Calculated properties

Calculations on zinc-blende ZnS with DFT (LDA) yield an atomic volume of 18.7 Å^3/atom. Measurements on it find a volume of 19.09 Å³/atom (diffraction).
Calculations on LuScPCl (R3m) with DFT-PBEsol yield a density of states N(E) averaged over approximately EF ± 0.2 eV of 0.401 states/eV per atom and an avg. Fermi velocity vF of 4.304 10⁵ m/s.
With vdW-DF-cx, we obtain for NbZr2O6 (Immm) (at 4 GPa) a density of states N(E) averaged over approximately EF ± 0.2 eV of 0.613 states/eV per atom.
Calculations on tetragonal Ga₂Al₃P₅ (#119) (at the lattice parameters of Ga₂Al₃As₅) with DFT-PBEsol yield a calculated smallest valence-to-conduction band gap at the same k-point of 1.240 eV.
Calculations on monoclinic Nb₂S₃Se (#6) with DFT-PBE (remark: doubtful) yield a density of states N(E) averaged over approximately EF ± 0.4 eV of 0.671 states/eV per atom.
Calculations on hexagonal AlAs (#186) (at the lattice parameters of AlP) with DFT-PBE yield a lowest optical-branch frequency at the BZ center (negative for an imaginary mode) of 52.51 1/cm and a direction-averaged optical dielectric constant of 9.021. When unstrained AlAs (F-43m) is measured, the electronic permittivity is 8.16.
Calculations on trigonal PbSnC₂ (#156) with DFT-PBEsol yield an E_f of 1.11 eV/atom.
With DFT-PBE, we obtain for orthorhombic WRe (#65) (ε_biax = +1% in the (100) plane) a density of states N(E) averaged over approximately EF ± 0.2 eV of 0.859 states/eV per atom, an avg. Fermi velocity vF of 6.654 10⁵ m/s, an E(ε) − E(0) of 4.426 meV atom⁻¹ and an avg. in-plane stress (+ = tension) of 4.245 GPa.
Calculations on a 2D sheet of WMo₂S₄TeSe with DFT-PBE (remark: doubtful) yield an ionization potential of 5.23 eV.
With Stillinger-Weber (force field), we obtain for wurtzite HgSe (P63mc) a Voigt–Reuss–Hill shear modulus of 18.83 GPa, a Young's modulus (Voigt–Reuss–Hill average) of 50.37 GPa, an elastic modulus C11 of 78.13 GPa, an elastic modulus C12 of 40.25 GPa, an elastic modulus C13 of 36.43 GPa and an elastic modulus C33 of 81.95 GPa. Experiment gives HgSe (F-43m) a shear modulus of 14.8 GPa (isotropic average of measured elastic constants).
Calculations on ZrGe4SiN8 (R3m) with DFT-PBEsol yield a lowest optical-branch frequency at the BZ center (negative for an imaginary mode) of 142.6 1/cm, a direction-averaged optical dielectric constant of 7.557 and a polarization-averaged long-wavelength refractive index of 2.749.
With GFN1-xTB (tight binding), we obtain for monoclinic PbSi₃C₄ (#8) (at the lattice parameters of SnSi₃C₄) (remark: doubtful) a harmonic mean of the directional hole effective masses of 2.436 m₀.
With MACE-MPA-0 (machine-learned potential), we obtain for trigonal TaNbC₂ (#156) an E_f of -0.49 eV/atom.
Calculations on C40 TaGe₂ (uniaxially strained by +3% along [0001]) with DFT-PBEsol yield an average transverse strain of -0.547 %.
With DFT (r2SCAN), we obtain for HfWO4 (Cmmm) (-1% uniaxial strain along [001]) an a of 6.783 Å, a unit-cell parameter b of 6.963 Å, a c lattice constant of 3.021 Å, a calculated density of 9.924 g/cm^3, a mean NN distance of 2.030 Å and a shortest W–neighbor distance in the first coordination shell of 2.004 Å.
Calculations on hexagonal HgGeN₂ (#187) (at the lattice parameters of HgSiN₂) with PBE+D3(BJ) yield a mean NN distance of 1.980 Å and a mean distance d_avg of the 3 nearest atoms from the Ge site of 1.980 Å.